La2PdAg3Sn4 in P-4m2 by r2SCAN meta-GGA => absolute value of the nuclear quadrupole coupling constant of palladium 22.2 MHz, maximum palladium nuclear quadrupole resonance (NQR) frequency 6.67 MHz
In3SnI5 in #15 by r²SCAN+rVV10 => E_above_hull 8 meV atom⁻¹, crystal binding energy relative to isolated atoms 2.59 eV per atom, theoretical density 5.42 g/cc, ΔHf (incl. SOC) -0.496 eV per atom
Na3Mn2PaTe6 in C2/m by r²SCAN+rVV10 => number of electrons in occupied 3d states per Mn atom 5.4, Mn 3d-band center vs. VBM (occupied states) -3.13 eV, number of electrons in occupied 6d states per Pa atom 2.8, number of electrons in occupied 5f states per Pa atom 1.7, Pa 5f-band center vs. VBM (occupied states) -1.11 eV, number of electrons in occupied 5s states per Te atom 1.8
rock-salt yttrium monosulfide by r2SCAN meta-GGA => bulk modulus 100 GPa [measured: bulk modulus 96.9 GPa (single crystal, sound velocity at 30 MHz)]
Y8CuIn3 in P63mc by r2SCAN meta-GGA => formation energy per atom -0.42 eV per atom
Sr2MgCuZn2 in #72 by r2SCAN meta-GGA => mean Sr Bader volume 24.2 Å3, mean Mg Bader volume 11.5 Å3, mean Cu Bader volume 19.7 Å3, mean Zn Bader volume 38.8 Å3
Sc2MgPd5 in #55 by r2SCAN meta-GGA => volume 16.1 Å³/atom
Ag2NiGeS4 in P1 by r2SCAN meta-GGA => maximum local spin magnetic moment μ_spin within a sphere 1.34 μ_B
YNi2In5 in #71 by r2SCAN meta-GGA => hyperbolic bandwidth 0.00 eV, mean imaginary dielectric constant ε₂ due to interband transitions at wavelengths of 800 to 2500 nm 34
Y3Co2Au in P4/mmm by r2SCAN meta-GGA => absolute local spin moment on Y including SOC 0.21 μ_B, absolute local spin moment on Co including SOC 1.49 μ_B
Cu4AlSi in #63 by r2SCAN meta-GGA => interband contribution to ε2 at 3 eV 9.6, interband contribution to ε2 at 5 eV 7.3
L21 Ni2ZrAl by r2SCAN meta-GGA => wavelength of the reflectance dip 700 nm, R at the reflectance dip 32 %
CoIr7 in #225 by r2SCAN meta-GGA (remark: metallic, and in good metals electrons carry most of the heat) => B/G ratio 1.64, longitudinal sound velocity 5.50 km s⁻¹, shear-wave speed cs 3.19 km s⁻¹, average sound speed v_avg 3.54 km s⁻¹, θD 438 K, minimum phonon thermal conductivity 1.1 W m⁻¹ K⁻¹
ScAl2 in #194 by r2SCAN meta-GGA => bulk resistivity times mean free path along the axis where the product is largest 53.3 ×10⁻¹⁶ Ω m²
Ca2ScAlS5 in #36 by r2SCAN meta-GGA => average Ca Bader charge 1.55 e, average Sc Bader charge 1.87 e, average Al Bader charge 2.35 e, average S Bader charge -1.47 e
MgOsF6 in #148 by r2SCAN meta-GGA => mean Mg Bader volume 4.5 Å3, mean Os Bader volume 11.8 Å3, mean F Bader volume 14.3 Å3